## ScNi2Ge (space group Cmcm)
r2SCAN results
formation energy per atom: -0.59 eV per atom

## CrMnRbS₂ (space group Cccm)
r2SCAN results
formation energy per atom: -1.09 eV per atom

## LaLuAg2Au2 (space group Imm2)
r2SCAN results
compression modulus: 82 GPa

## 2H-AgInO₂
r2SCAN results
formation energy per atom: -1.24 eV per atom

## wurtzstannite Cu₂FeS₄Sn
r2SCAN results
maximum spin polarization of the current over all directions: 0.0 %
maximum altermagnetic spin splitting: 0.00 eV
mean altermagnetic band splitting: 0.000 eV
energy by which the lowest altermagnetic ordering is favored over its best non-AM competitor: -5.5 meV per magnetic atom

## LiLa2OsO6 (space group P21/c)
r2SCAN results
maximum spin polarization of the current over all directions: 0.0 %
maximum altermagnetic spin splitting: 0.00 eV
mean altermagnetic band splitting: 0.000 eV
energy by which the lowest altermagnetic ordering is favored over its best non-AM competitor: -2.2 meV per magnetic atom

## AsClS (space group Pnma)
HSE06 results
calculated smallest direct gap: 2.54 eV

## CuFe₃Na₂O₈ (space group P1)
r2SCAN results
density ρ: 4.19 g/cm3
atomization energy per atom: 4.48 eV per atom

## K3CrCl5 (space group C2/c)
r²SCAN+U+rVV10 results
remark: the magnetic order is undecided
highest magnetic moment on any atom: 3.41 μ_B
μ0M: 0.20 T
ferromagnetic stabilization energy relative to the lowest competing magnetic order: 0.0 meV per magnetic atom

## CuNaS (space group P4/nmm)
optB88-vdW results
formation energy per atom: -0.72 eV per atom

## Rb2HfTe3 (space group Cmc21)
PBE results
magnetic moment: 0.00 μB/atom

## Tm2In (space group I4/mcm)
r2SCAN results
average volume per atom: 28.6 Å³/atom
lab value: Tm2In (P63/mmc): volume 26.58 Å³/atom (diffraction)